Computed values

Task: estimate the PET-OMat-S (machine-learned potential) result for YVO4 [I41/amd] (biaxial ε∥ = -1%, (100) plane).
Answer: V/N 13.6 Å^3/atom
Experiment gives unstrained YVO4 (I41/amd) a volume of 13.28 Å³/atom (diffraction).